With GGA-PBEsol, we obtain for Sc2InGaN4 in P21/m (-1.6% biaxial strain in the (001) plane) a lattice constant a of 5.362 Å, a lattice constant b of 3.102 Å, a lattice constant c of 10.54 Å, a density of 6.334 g/cm³, a mean distance to the nearest neighbour of 2.176 Å and a shortest distance from In to its first shell of neighbours of 2.256 Å. Calculations on ordered SnS0.2Te0.8 in I4/mmm, #139 with PET-MAD-S 1.6 (machine-learned potential) yield an energy of formation of -0.28 eV/atom. With rigid-ion Morse (force field), we obtain for brookite (O2Ti) a volume of 10.8 Å³/atom. Measurements on O2Ti (Pbca) find a volume of 10.72 Å³/atom (diffraction). With DFT-LDA, we obtain for ordered Ba0.75Ca0.25Br2 in Pm-3m, #221 (remark: doubtful: it includes the strain energy of another functional's geometry) an energy of formation of -2.45 eV/atom.